Task: estimate the QSGW result for NbScCa$_2$O$_6$ [Fm$\bar{3}$m].
Answer: calculated smallest direct gap 5.653 eV

Task: estimate the LDA result for a 2D slab of NbSe$_2$Cl$_2$.
Answer: calculated smallest direct gap 1.123 eV

Task: estimate the HSE result for Sc$_3$Ga$_2$InN$_6$ [Amm2] (-2% (001) biaxial strain).
Answer: calculated smallest direct gap 1.524 eV

Task: estimate the B3LYP result for Cu2CaSiTe4 [I-42m].
Answer: calculated smallest direct gap 2.267 eV

Q: What does PBE0 give for wurtzite InN (+0.75% (0001) biaxial strain) (remark: doubtful: the step to a band edge, which was taken from another method's bands, may not hold here)?
A: The calculated smallest direct gap is 1.203 eV.
In experiments on unstrained InN (P63mc), the band gap is 0.7 eV (photoluminescence).

Q: What does LDA give for Al5Sb3As2 [C2]?
A: The calculated smallest direct gap is 1.491 eV.

Q: What does HSE give for NbTa$_3$Na$_4$O$_{12}$ [Im$\bar{3}$m]?
A: The calculated smallest direct gap is 3.509 eV.

Q: What does PBEsol+D3(BJ) give for C2N2S3 [Pnma]?
A: The calculated smallest direct gap is 2.483 eV.

Q: What does GLLB-SC give for Mg4Sn3GeAs8 [P1] (+2% uniaxial strain along [001])?
A: The calculated smallest direct gap is 1.433 eV.

Q: What does r²SCAN give for Ga$_4$B$_2$N$_4$AsP [Cm]?
A: The calculated smallest direct gap is 1.338 eV.

Q: What does LDA give for Li2BaNb2O7 [I4/mmm]?
A: The calculated smallest direct gap is 1.820 eV.

Task: estimate the PBEsol0 result for scheelite-type ReRbO$_4$ (+2% (100) biaxial strain).
Answer: calculated smallest direct gap 6.444 eV